Computed values

r2SCAN gives Ba3LaTiV3O12 (R-3m) an energy of formation of -3.17 eV/atom.
r2SCAN predicts that tetragonal Pd5V (#123) has a net moment of 0.00 μB/atom.
r2SCAN+rVV10 gives monoclinic VTaSbTe6 (#15) a volume of 28.9 Å³/atom.
r2SCAN predicts that the (100) face of tetragonal MnO (manganese monoxide) (#136) has an ionization energy of 4.37 eV.
r2SCAN predicts that orthorhombic Al2Ge (#63) has a net moment of 0.00 μB/atom.
r2SCAN+rVV10 predicts that orthorhombic SnOS (#62) has a volume of 18.7 Å³/atom.
r2SCANh gives rhombohedral RuNiCl6 (#146) a band gap by r2SCANh of 1.10 eV and an excess of the least direct gap over the band gap by r2SCANh of 0.11 eV.
r2SCAN+rVV10 predicts that rhombohedral HfSc2MnSe6 (#146) has a largest atomic moment of 4.33 μB and a lead of parallel spins over the best other order of -17 meV per magnetic atom.
r2SCAN+rVV10 predicts that Pt3CTe (Pc) has an energy of formation of -0.07 eV/atom.
r2SCAN+rVV10 predicts that monoclinic Sc2Mn2Se5 (#12) has a density of 5.00 g/cm³, an energy above competing phases of 9 meV/atom and a cohesive energy of 4.71 eV/atom.
r2SCAN+U predicts that rhombohedral CrHo3O6 (#148) (remark: 4f levels left out) has a computed least direct gap of 3.34 eV.
r2SCAN+U predicts that monoclinic VO2 (vanadium dioxide) (#15) has a bulk modulus of 102 GPa. Experimentally, VO2 (monoclinic M1, P21/c) has a bulk modulus of 194 GPa (single crystal, 300 K, single-crystal XRD equation of state).
r2SCAN+U gives tetragonal Cu2BaO3 (#92) an energy of formation of -1.52 eV/atom.
r2SCAN gives orthorhombic HfFeMnN3 (#36) a computed band gap of 0.81 eV.
r2SCAN gives tetragonal Ni2MoSi2 (#139) a computed band gap of 0.00 eV.
r2SCAN+U gives cubic FeCsSiO4 (#216) a largest atomic moment of 3.80 μB, a magnetisation of 0.00 T and a lead of parallel spins over the best other order of -19 meV per magnetic atom.
r2SCAN predicts that trigonal SnAl2Si2 (#164) has a net moment of 0.00 μB/atom.
r2SCAN predicts that hexagonal NiVSi (#189) has a density of 6.25 g/cm³, an energy above competing phases of -55 meV/atom, a cohesive energy of 5.28 eV/atom and a states at Fermi level of 0.11 per eV per atom.
r2SCAN gives the (22-1) surface of Hf8C2N3 (C2/m) a surface energy of 2.27 J/m2.
r2SCAN gives rhombohedral CsI2Cl (#160) a net moment of 0.00 μB/atom.
r2SCAN gives NaLi5Ba3Fe3Al3As8P (Pmmn) an energy of formation of -0.82 eV/atom.
r2SCAN+rVV10 gives triclinic Sn3Pb5TiCs12S4 (#1) a volume of 44.4 Å³/atom.
r2SCAN gives triclinic Ta2ZrGe3 (#2) (non-spin-polarized) a volume of 17.6 Å³/atom.
r2SCAN+rVV10 predicts that monoclinic InNi2Sb3 (#3) (non-spin-polarized) has a density of 7.38 g/cm³, a cohesive energy of 3.63 eV/atom and a states at Fermi level of 0.39 per eV per atom.